| Crystal | Symmetry | Functional | ΔEf [eV/atom] | observed |
|---|---|---|---|---|
| cubic Laves phase LuAl2 | #227 | optB86b-vdW | -0.5 | - |
| cubic perovskite TlMnCl3 | - | SCAN | -1.4 | - |
| TmAu3 | #59 | BEEF-vdW | -0.7 | - |
| Ru2TiSi | Fm-3m | DFT (r2SCAN) | -1.0 | - |
| orthorhombic ZnSb | #61 | revPBE+D3 | 0.0 | formation enthalpy = -4.552 kcal/mol, or -0.0987 eV/atom (298 K) |
| alpha-V2C | - | RPBE | -0.5 | V2C (phase not stated): formation enthalpy = -147.4 kJ/mol |
| Ba2HgS5 | Pnma | DFT-PBE | -1.2 | - |
| rock salt YSb | - | PBE0 | -1.4 | formation enthalpy = -50 kcal/mol (NaCl type) |
| Cs5P5Se12 | P-4 | hybrid DFT (HSE06) | -0.7 | - |
| alpha-MnAs | - | r²SCAN+D3 | -0.5 | formation enthalpy = -57 kJ/mol (hexagonal, 298 K) |
| spinel MnCr2S4 | - | vdW-DF2 | -0.9 | - |
| dwornikite (NiSO4·H2O) | - | vdW-DF-cx | -1.2 | - |
| ZrPt | Cmcm | MACE-MPA-0 (a learned potential that was trained on PBE), at its own relaxed structure and not DFT's | -1.1 | formation enthalpy = -190 kJ/mol |
| NaLiHSiB3O8 | #14 | BEEF-vdW | -2.3 | - |
| alpha-TiAu | - | r²SCAN+D3 | -0.5 | - |
| NaBa4Sb3O12 | Im-3m | r²SCAN, corrected for spin-orbit coupling | -2.4 | - |
| La3Ni | #62 | r²SCAN0 | -0.2 | formation enthalpy = -52.1 kJ/mol |
| double perovskite Sr2YTaO6 | - | DFT-PBEsol | -3.3 | - |
| pyrite-type PtAs2 | - | HSEsol | -0.7 | formation enthalpy = -175.7 kJ/mol (powder, 298 K, torsion effusion decomposition pressures) |
| pyrite-type NiSe2 | - | BLYP | -0.1 | formation enthalpy = -115.5 kJ/mol (298.15 K, direct reaction calorimetry) |
| tetragonal rutile SnO2 | - | PET-MAD (a learned potential that was trained on r²SCAN), at its own relaxed structure and not DFT's | -1.9 | formation enthalpy = -581 kJ/mol (cassiterite, 298 K) |
| KSb | #14 | DFT-PBE | -0.4 | formation enthalpy = -83 kJ/mol (298 K, thermochemical tables) |
| Os2Si3 | #60 | PET-OMATPES (a learned potential that was trained on r²SCAN), at its own relaxed structure and not DFT's | -0.4 | formation enthalpy = -49.5 kcal/mol (298 K) |
| full-Heusler Ru2VGe | - | BEEF-vdW, with its ensemble's spread | -0.3 | - |
| Cs2HgCl4 | #62 | DFT (r2SCAN) | -1.7 | - |
| orthorhombic BeSiN2 | - | optB86b-vdW | -1.4 | - |
| rhombohedral BiI3 | R-3 | BEEF-vdW | -0.5 | formation enthalpy = -150.6 kJ/mol (trigonal, D0_5 type, 298.15 K) |
| pyrochlore La2Hf2O7 | - | PBE+D3 | -3.6 | - |
| CeRhAs | Pnma | optB88-vdW | -1.1 | - |
| C15 ZrCo2 | - | DFT-PBE | -0.3 | formation enthalpy = -107 kJ/mol (298 K, direct synthesis calorimetry) |
| marcasite RuP2 | - | DFT (LDA) | -0.7 | - |
| BaH2 | Pnma | SCAN | -0.6 | formation enthalpy = -42.7 kcal/mol (298 K) |